DFT results

tin hafnium oxide (SnHfO<sub>3</sub>) (space group R-3) by r²SCAN+rVV10 => electron effective mass 0.98 electron masses
intermetallic TiCo<sub>3</sub>, (111)-cut slab, thickness: approx. 8 Å by LDA => work function 5.1 eV
cobalt nickel silicide (Co<sub>2</sub>NiSi<sub>6</sub>) (space group Immm), (1 0 0) slab, 7.6 Å thick by PBEsol => work function 4.9 eV
yttrium aluminum oxide (YAlO<sub>3</sub>) (space group R-3c), (11-20) slab, 7.9 Å thick by PBEsol => surface energy 1.5 J/m²
MoAl12 (space group Im-3), (001) surface, 3.8 Å film by PBE => density of states within about 0.2 eV of the Fermi level 0.599 states/eV per atom
ordered Hf<sub>0.5</sub>Ti<sub>0.5</sub>O<sub>2</sub> (space group P2<sub>1</sub>) by PBEsol => lattice constant a 4.935 Å, lattice constant b 5.026 Å, lattice constant c 5.106 Å, density 7.721 g/cm³, mean distance to the nearest neighbour 1.985 Å, β of the conventional cell 99.58 °; vs experimental value: Hf0.5Ti0.5O2 (Pbcn): density 7.21 g/cm³
ordered Mg<sub>0.5</sub>Zn<sub>0.5</sub>O(1 1 0) surface (space group P4/mmm), 4.3 Å thick by PBEsol+U => ionization energy 5.3 eV
WC-type MoP(11-20) surface, 9.6 Å thick by PBE => density of states within about 0.2 eV of the Fermi level 0.876 states/eV per atom
gallium aluminum nitride (GaAl<sub>2</sub>N<sub>3</sub>) (space group Imm2) by PBEsol => volume 11 Å³ per atom
AlBN2 (space group Pmc21), (010) surface, 15.0 Å film by TPSS => ionization energy 5.2 eV
intermetallic Cu<sub>7</sub>Zn (space group P2/m), neutral vacant Zn site (Va<sub>Zn</sub>), 32-atom supercell by vdW-DF2 => density of states within about 0.4 eV of the Fermi level 0.287 states/eV per atom
In<sub>3</sub>PAs<sub>2</sub> (space group P3m1), neutral As on the In site (As<sub>In</sub>) (next to 3 As and 1 P), 24-atom cell, μ<sub>i</sub> = μ<sub>i</sub>(pure element) by MACE-MPA-0 (machine-learned potential) => formation energy 1.4 eV
BaPbHfZrO<sub>6</sub> (space group Pmmm) by PBE (remark: doubtful) => electron effective mass 0.65 electron masses
rhombohedral graphite (C), atomically thin sheet, 2-layer by rev-vdW-DF2 => lowest optical phonon at the zone centre (negative if imaginary) -41.72 cm⁻¹
W<sub>3</sub>Se<sub>5</sub>S, atomically thin sheet by HSE06 => calculated band gap 2.1 eV
α-GeSe (space group Pnma), atomically thin sheet, 2-layer by r2SCAN => electron affinity 3.5 eV; vs experimental value: GeSe (Pnma): electron affinity 4.27 eV (ionisation energy less the band gap)
PbSnSSe (space group P3m1) by PBE => density of states within about 0.2 eV of the Fermi level 0.078 states/eV per atom
hafnium tungsten nitride (HfW<sub>5</sub>N<sub>6</sub>) (space group P-31m), (10-10) slab, 13.0 Å thick by r2SCAN => work function 4.2 eV
α-Ga(0 1 0) surface, 3.9 Å thick by PBE => mean distance to the nearest neighbour 2.701 Å, distance between the film's outermost nuclei 1.412 Å, shortest distance between two atoms 2.701 Å
ordered Si<sub>0.5</sub>Ge<sub>0.5</sub> (space group Cmc2<sub>1</sub>) by PBEsol => energy of mixing from Si and Ge in the P63/mmc structure 13.77 meV/atom
alpha-PbO2-type GeO<sub>2</sub>(1 0 0) surface, 8.8 Å thick by PBE => ionization energy 8.4 eV
PbMnCl2I2 (space group P2/m), sheet, 2 layers by LDA => electron affinity 4.5 eV
Ag, (0001)-cut slab, about 7 Å thick, with gold in place of the outermost silver by PBEsol => mean distance to the nearest neighbour 2.852 Å, height between the outermost atoms 4.699 Å, distance from a replaced site to the nearest atom of the rest of the film 2.869 Å
reidite (ZrSiO<sub>4</sub>), (0 0 1) slab, 10.6 Å thick by HSE06 => calculated smallest direct gap 5.770 eV
Ge<sub>4</sub>H, atomically thin sheet, bromine replacing the outermost hydrogen by HSE06 => electron affinity 5.2 eV
TaNb3As2P2 (space group Pmm2) by r²SCAN+rVV10 => density of states within about 0.4 eV of the Fermi level 0.209 states/eV per atom
Ta<sub>8</sub>B<sub>3</sub>C (space group P422) by TPSS => density of states within about 0.4 eV of the Fermi level 0.445 states/eV per atom
hafnium zirconium sulfide (Hf<sub>2</sub>ZrS<sub>6</sub>) (space group C2/m), atomically thin sheet, number of layers: 1 by PET-OMat-S+D3(BJ) (machine-learned potential) => formation energy -1.6 eV per atom
Hf<sub>2</sub>ZrCN<sub>2</sub> (space group P3m1), neutral vacant Hf site (Va<sub>Hf</sub>) (next to 3 C and 3 N), 24-atom cell, μ<sub>i</sub> = μ<sub>i</sub>(pure element) by RPBE (remark: doubtful: it includes the strain energy of another functional's geometry) => formation energy 4.3 eV
In2O3, (0001) film, about 10 Å thick, with Ga for the outermost In by PBE => mean distance to the nearest neighbour 2.029 Å, height between the outermost atoms 7.259 Å, distance from a replaced site to the nearest atom of the rest of the film 1.815 Å
Zn3CdS2Se2 (space group Fmm2) by PBE+D3(BJ)+U (remark: doubtful: it includes the strain energy of another functional's geometry) => energy of mixing from Cd2SSe and Zn2SSe in the P-4m2 structure 9.329 meV/atom
Hf4S3Se5 (space group Cm), sheet, 2 layers by MACE-MPA-0+D3(BJ) (machine-learned potential) => cleavage energy 0.5 J/m²